DFT results

TaNbS4 (space group P-3m1, trigonal), (1,1) superlattice by LDA (VWN) → density of states N(E) averaged over approximately E_F ± 0.4 eV 0.501 states/eV per atom
Fe2B (diiron boride) (space group I4/mcm, tetragonal) by PBEsol → density of states N(E) averaged over approximately E_F ± 0.4 eV 0.880 states/eV per atom, spin polarisation in the vicinity of the Fermi level -5.66 %, maximum site-projected spin moment 1.675 μB; vs measured: ordered moment 1.9 μB (tetragonal CuAl2-type, for Fe)
GdZr2Pd2 (space group I4/mmm, tetragonal) by PBEsol+SOC → density of states N(E) averaged over approximately E_F ± 0.4 eV 1.452 states/eV per atom, maximum site-projected spin moment 6.805 μB, largest magnitude of the atomic orbital moment μ_L 0.094 μB
U2AsPS2 (space group P4/nmm, tetragonal), (1,1) superlattice by LDA → density of states N(E) averaged over approximately E_F ± 0.4 eV 1.700 states/eV per atom, spin polarisation in the vicinity of the Fermi level 58.64 %, maximum site-projected spin moment 1.746 μB
orthorhombic MnNiSi by r²SCAN → density of states N(E) averaged over approximately E_F ± 0.4 eV 0.344 states/eV per atom, spin polarisation in the vicinity of the Fermi level -29.10 %, maximum site-projected spin moment 3.229 μB
Ga2GeTe (space group R-3m) by GAM → density of states N(E) averaged over approximately E_F ± 0.4 eV 0.475 states/eV per atom
Ni2GaSnAl (space group P2/m), 1 + 1 superlattice by PBEsol → density of states N(E) averaged over approximately E_F ± 0.4 eV 0.255 states/eV per atom
La2CoNi (space group P-6m2, hexagonal), (2,2) superlattice by PBEsol (remark: doubtful) → density of states N(E) averaged over approximately E_F ± 0.4 eV 0.881 states/eV per atom
SrLiIn2Sn (space group I4mm, tetragonal) by r2SCAN+SOC → density of states N(E) averaged over approximately E_F ± 0.4 eV 0.189 states/eV per atom
MnCu4ZnInGa (space group P4/mmm), 1 + 1 superlattice by r²SCAN → density of states N(E) averaged over approximately E_F ± 0.4 eV 0.302 states/eV per atom, spin polarisation in the vicinity of the Fermi level -19.23 %, maximum site-projected spin moment 3.805 μB
CVMo (space group P3m1, trigonal), (1,1) superlattice by AM05 → density of states N(E) averaged over approximately E_F ± 0.4 eV 0.481 states/eV per atom
YSc2Pd3 (space group P4/mmm, tetragonal) by rMS-RPBEl → density of states N(E) averaged over approximately E_F ± 0.4 eV 0.635 states/eV per atom